First-principles data

crystal; space group; system; functional; remark; result; experimental value
Au2N2C2SO; Pm; -; r²SCAN+D3(BJ); -; theoretical band gap 1.9 eV; -
ZrSnS₃Se; C2/m, #12; -; r²SCAN; -; electron effective mass 0.24 electron masses; -
CoNi₄; Immm, #71; -; LDA; -; magnetic moment 0.8 μB per atom; -
rock-salt CaTe; Fm-3m; -; MS1; -; volume 33 Å³ per atom; volume = 31.93 Å³/atom (diffraction)
Heusler NbCo2Al; Fm-3m; -; r²SCAN; -; volume 13 Å³ per atom; -
TiRuRhGe; F-43m; -; vdW-DF2; -; lowest optical phonon at the zone centre (negative if imaginary) 76.42 cm⁻¹; -
NbPt₂Se₄Te₂; C2/m, #12; with the lattice vectors of VPt₂Se₄Te₂; rVV10; without LO-TO splitting; highest zone-center phonon 190 cm⁻¹; -
Na₂TaSBr₅; I4mm, #107; -; PBEsol; -; "lowest optical phonon at the zone centre (negative if imaginary) -57.45 cm⁻¹; mean electronic relative permittivity 4.083; long-wavelength refractive index (mean over directions) 2.021"; -
ordered Y₂Se₀.₅S₂.₅; Cm, #8; -; r²SCAN; -; "mean electronic relative permittivity 5.561; long-wavelength refractive index (mean over directions) 2.358"; -
Pb5S4Se; C2/m; -; PBEsol; -; lowest optical phonon at the zone centre (negative if imaginary) 41.76 cm⁻¹; -
CrRh₂Sn; I4/mmm, #139; uniaxial [110] strain of -2%; PBEsol; -; magnetic moment 0.0 μB per atom; -
ordered Zn₀.₅Hg₀.₅S; P4̄m2, #115; -; PBEsol; -; "mean lattice thermal conductivity at 300 K 3.524 W/(m K); lattice thermal conductivity across the c axis at 300 K 4.185 W/(m K); lattice thermal conductivity along the c axis at 300 K 2.203 W/(m K); mean lattice thermal conductivity at 300 K with a single isotope of each element 3.602 W/(m K)"; -
Ba₃PtN; Pm3̄m, #221; -; LDA; -; theoretical band gap 0.0 eV; -
Fe₃GaSn₂; P6/mmm, #191; -; MACE-MPA-0 (machine-learned potential); -; "elastic constant C44 49.91 GPa; Poisson's ratio (Hill average) 0.275; longitudinal speed of sound in a polycrystal 4.839 km/s; transverse speed of sound in a polycrystal 2.696 km/s; elastic Debye temperature 347.5 K"; -
TiAuIn; F4̄3m, #216; -; LDA; -; "hole mass (harmonic mean over directions) 0.951 m_e; shear modulus (Hill average) 44.32 GPa; Young's modulus (Hill average) 119.6 GPa; elastic constant C11 178.2 GPa; elastic constant C12 108.5 GPa"; -
HfWC; P31m, #157; -; HSE06; -; formation energy -0.4 eV per atom; -